DFT results

GFN1-xTB (tight binding) predicts that ordered Bi₂Se₀.₇₅S₀.₂₅ (space group No. 156) (+2.4% uniaxial strain along [0001]) (remark: doubtful: it relaxed to a cell whose proportions differ from the given one's by over 8%) has an E(ε) − E(0) of 1.235 meV/atom and a uniaxial stress (+ tensile, − compressive) of 0.696 GPa.
MACE-MPA-0 (machine-learned potential) gives PbGeSiO₆ (space group No. 3) a V/N of 17.8 A^3/atom.
rVV10 predicts that WMo3O12 (space group Pm) (+1% biaxial strain in the (001) plane) has an a-axis lattice constant of 3.946 Å, a b of 3.768 Å, a cell parameter along the c axis of 13.94 Å, a theoretical density of 5.316 g/cm^3, a mean nearest-neighbour (NN) spacing of 1.786 Å and a shortest bond length from W to its first coordination sphere of 1.711 Å.
PBE0@PBE gives a sheet of AsSbSTe₂ (-1% biaxial strain in its plane) a VBM depth below vacuum of 5.33 eV.
Experimentally, K2SiF6 (Fm-3m) has an optical gap of 9.6 eV (powder, 7.3 K, exciton peak in synchrotron VUV luminescence excitation spectrum). PBEsol predicts that cubic K2SiF6 (space group Fm-3m) has a calculated band gap of 7.14 eV.
Measurements on Rb2O (Fm-3m) find a volume of 25.52 Å³/atom (diffraction). LAK gives antifluorite rubidium monoxide a V/N of 26.1 A^3/atom.
GFN1-xTB (tight binding) gives carbon (space group No. 166) (started as R-3m (form 2)) an energy difference ΔE relative to the diamond-type (A4) structure of 215.6 meV/atom.
LDA gives a sheet of MgAl2H8 a VBM depth below vacuum of 7.84 eV.
PBEsol predicts that Sn₂GeSiO₈ (space group No. 65) (-1% uniaxial strain along [010]) has a calculated direct gap Eg,dir of 1.454 eV.
r2SCAN gives a sheet of CdBrI (-0.8% biaxial strain in its plane) (remark: doubtful) a VBM depth below vacuum of 6.78 eV.
vdW-DF-C09 gives PbSiP2 (space group R3m) an enthalpy of formation of 0.11 eV/atom.
Experiment gives MgZn3O4 (alloy, P63mc) a band gap of 3.83 eV (film, optical absorption). PBE+D3(BJ) predicts that MgZn3O4 (space group P-4m2) (+4.5% uniaxial strain along [110]) has a calculated direct gap Eg,dir of 1.199 eV.